First-principles data

At the GW (G0W0 from PBEsol) level, cubic barium tin oxide [Pm3̄m, No. 221] shows a theoretical smallest direct gap of 1.925 eV. Measurements on BaSnO3 (Pm-3m) find a smallest direct gap of 3.57 eV (cubic perovskite, single crystal, 300 K, STEM-EELS).
According to r2SCAN, a 2D slab of Cl3 Cr2 F3 has a maximum site-projected spin moment of 2.869 Bohr magnetons.
At the PBEsol level, HgZnSeTe [P2] (+1.5% biaxial strain in the (001) plane) shows an a-axis lattice constant of 7.434 Å, a b lattice parameter of 4.347 Å, a c-axis lattice parameter of 9.468 Å, a density of 7.694 g cm⁻³, a mean NN distance of 2.556 Å and a shortest bond length from Zn to its first coordination sphere of 2.417 Å.
At the PBEsol level, orthorhombic S1 Se1 Te2 Zn4 [Amm2, No. 38] (at 2 GPa) shows an electron band mass of 0.12 m0.
According to PBEsol, CuPt-ordered InGaSb₂ [R3m, No. 160] (at 1 GPa) has a volumetric change of -2.047 %.
According to PBEsol, Hf2VSiO8 [P-4m2] (at 1.5 GPa) has a maximum site-projected spin moment of 0.831 Bohr magnetons.
At the HSE03 level, triclinic As1 Nb4 P3 [P1, No. 1] (remark: doubtful: the step to a band edge, which was taken from another method's bands, may not hold here) shows a theoretical E_gap of 0.00 eV.
At the WC level, a 2D slab of hafnium ditelluride shows a theoretical E_gap of 0.00 eV.
According to GFN1-xTB (tight binding), tetragonal Ge1 Si6 Sn1 [P4̄2m, No. 111] has an average volume per atom of 23.3 Å3/atom.
According to PBE, tetragonal Ba4 Ca1 O5 [I4/mmm, No. 139] (-0.8% biaxial strain in the (100) plane) has a hole effective mass mh* harmonically averaged over directions of 1.097 m0, a strain energy of 1.147 meV/atom and a mean in-plane normal stress in the tension-positive convention of -0.994 GPa.
At the LDA level, ZrHfSe4 [Pmmn] (remark: doubtful: the gap is so narrow that the bands may be crossed or inverted) shows a theoretical E_gap of 0.08 eV.
According to PBE, cubic I6 Rb3 Sc1 [Fm3̄m, No. 225] has a theoretical smallest direct gap of 2.415 eV.